crystal; space group; case; theory; remark; result; lab value
PtIn2; Fm-3m; -; r2SCAN; -; "theoretical density 10.74 g/cm3; decomposition energy (negative if stable) -50 meV atom⁻¹; cohesive energy (E_coh) 4.10 eV atom⁻¹; density of states at the Fermi level 0.37 per eV per atom"; density = 10.94 g/cm³ (damiaoite, given as specific gravity)
NiH; F-43m; -; r2SCAN; -; formation enthalpy -0.01 eV atom⁻¹; NiH (Fm-3m): formation enthalpy = -0.0228 eV/atom
Rb2CrCl5; P4/mmm, No. 123; -; r2SCAN+U; -; net magnetic moment μ 0.00 Bohr magnetons per atom; -
orthorhombic CsAgCl2; -; -; PBE; -; "theoretical density 4.10 g/cm3; decomposition energy (negative if stable) 9 meV atom⁻¹; cohesive energy (E_coh) 2.78 eV atom⁻¹"; -
NaCl; R3m, No. 160; -; the learned potential PET-MAD, at its own relaxed structure and not DFT's; -; "MLIP-relaxed volume 33.93 Å3/atom; formation energy from a machine learning potential at its own optimized geometries -2.008 eV atom⁻¹; machine-learned force field energy above the hull of competing phases at MLFF-optimised geometries 95 meV atom⁻¹"; "NaCl (Fm-3m): volume = 22.42 Å³/atom (295 K, diffraction); NaCl (halite, Fm-3m): formation enthalpy = -411 kJ/mol (298.15 K)"
MoSbCl8; Immm; -; r2SCAN+U+rVV10; -; volume per atom 25.7 Å3/atom; -
Rb3NiF7; P4/mbm, No. 127; -; r2SCAN; -; volume per atom 16.7 Å3/atom; volume = 16.95 Å³/atom (diffraction)
LiPd2F5; C2221, No. 20; -; r2SCAN; -; theoretical band gap Eg 1.85 eV; -
Na2MnS2; Ibam; -; r2SCAN; -; theoretical smallest direct gap 2.85 eV; -
LaAcNi2O6; R32, No. 155; double counting: fixed, kelvin: 600; PBEsol+DMFT at 600 K with a fixed double counting; -; DMFT magnetic-ion character of the band-edge states (lesser of the two edge values, 0 if there is no gap or a broad band defines it) 0.0 %; -
AgPdCrF6; F-43m, No. 216; -; r2SCAN+U; -; formation enthalpy -2.04 eV atom⁻¹; -
K2Cu3(AsO4)3; I-4, No. 82; -; r2SCAN; the magnetic order is undecided; net magnetic moment μ 0.20 Bohr magnetons per atom; -
TiVMn; Imma, No. 74; -; r2SCAN; -; net magnetic moment μ 0.09 Bohr magnetons per atom; -
CoSiP; Pmn21; -; PBE; -; "theoretical density 5.00 g/cm3; decomposition energy (negative if stable) 119 meV atom⁻¹; cohesive energy (E_coh) 4.76 eV atom⁻¹; density of states at the Fermi level 0.40 per eV per atom"; -
Tl4WO5; Aea2, No. 41; -; HSE06; -; theoretical band gap Eg 2.38 eV; -
GdIr5; P6/mmm, No. 191; -; r2SCAN; -; "theoretical density 17.91 g/cm3; decomposition energy (negative if stable) 125 meV atom⁻¹; cohesive energy (E_coh) 6.90 eV atom⁻¹; density of states at the Fermi level 1.22 per eV per atom"; -
NaAs; P21/c, No. 14; -; HSE06; -; theoretical band gap Eg 1.19 eV; -
AuBr; P42/ncm; -; r2SCAN; -; "modulus of rigidity (G) 5 GPa; E-modulus 14 GPa"; -
Rb2CuTaS4; F222, No. 22; -; r2SCAN+rVV10; -; formation enthalpy -1.27 eV atom⁻¹; -
BaCuScTe3; Cmcm, No. 63; -; HSE06; -; formation enthalpy -1.38 eV atom⁻¹; -
HfTiAs; Pnma, No. 62; -; r2SCAN; -; volume per atom 17.3 Å3/atom; -
trirutile V2WO6; -; -; PBE; -; volume per atom 10.6 Å3/atom; volume = 10.54 Å³/atom (diffraction)
GdMg9; R-3m, No. 166; -; PBE; -; net magnetic moment μ 0.00 Bohr magnetons per atom; -
HfPt; Pnma, No. 62; -; r2SCAN; -; volume per atom 18.6 Å3/atom; HfPt (Pm-3m): volume = 16.85 Å³/atom (diffraction)